DFT results

Cs$_2$SnBr$_4$I$_2$ [I4/mmm, #139] / HSE06 / computed minimum direct band gap: 1.966 eV; vs lab value: Cs2SnBr4I2 (alloy, Fm-3m): optical gap = 1.63 eV (film, UV-vis-NIR absorption edge)
BTe [Fmm2, #42] / HSEsol / computed minimum direct band gap: 3.096 eV / median optical excitation energy: 5.526 eV